DFT results

When antiperovskite Yb3AlC (Pm-3m) is calculated with r²SCAN (remark: 4f levels left out), the calculated VBM–CBM gap is 0.00 eV.
We ran SCAN on Cs5AuO2Se (P4/mmm) and found that its calculated VBM–CBM gap is 1.46 eV.
We ran HSE on Cu2Sb-type manganese aluminum germanide (P4/nmm) (+1% axial strain along [100] at fixed cross-section) and found that its calculated VBM–CBM gap is 0.00 eV. In experiments on unstrained MnAlGe (P4/nmm), the band gap is 0 eV (metallic, no gap).
We ran HSE on Sr2ZrTiO6 (P4mm) and found that its calculated VBM–CBM gap is 3.48 eV.
We ran PBEsol+D3(BJ) on C6H6N2OS2 (P21) and found that its calculated VBM–CBM gap is 1.66 eV.
We ran evGW0@r²SCAN on MgSO (Imm2) and found that its calculated VBM–CBM gap is 2.82 eV.
We ran HSE on Sc3Co2Zn (P4/mmm) (↑↓↑↓ spin stacking of (110) planes) and found that its calculated VBM–CBM gap is 0.00 eV.
We ran HSE12s on wurtzite zinc telluride (+2% axial strain in the [11-20] direction) and found that its calculated VBM–CBM gap is 2.24 eV. In the lab, ZnTe (P63mc) shows a band gap of 2.3 eV (nanostructure, micro-photoluminescence of single nanowires at room temperature).
We ran B1WC on Pd3Nb2S8 (P-3m1) and found that its calculated VBM–CBM gap is 1.98 eV.
When CsAs4N3O6 (P6/mmm) (shear strain of +1.8% between the [1-100] and [11-20] directions) is calculated with WC, the calculated VBM–CBM gap is 2.45 eV.
We ran GGA-PBEsol on HfTiMo2Si4 (Pmm2) (at 3 GPa) and found that its calculated VBM–CBM gap is 0.00 eV.
When palladium diselenide (Pnnm) is calculated with HSE06+D3(BJ), the calculated VBM–CBM gap is 0.00 eV. Experimentally, PdSe2 (orthorhombic, Pbca) has a band gap of 0.4 eV (polycrystal, thermal gap, p-type).
When In4AlP3As2 (I-4m2) (at the lattice parameters of In4AlP3Sb2) is calculated with GGA-PBEsol (remark: doubtful: the gap is so narrow that the bands may be crossed or inverted), the calculated VBM–CBM gap is 0.07 eV.
We ran HISS on CuSnBi (P-43m) and found that its calculated VBM–CBM gap is 0.00 eV.
When HfOSe (P4/nmm) (-2.25% biaxial strain in the (110) plane) is calculated with DD-r²SCANH, the calculated VBM–CBM gap is 1.55 eV.
When NbSnS2Se2 (P-3m1) (+1% biaxial (0001) strain at constant perpendicular cell length) is calculated with vdW-DF-cx, the calculated VBM–CBM gap is 0.00 eV.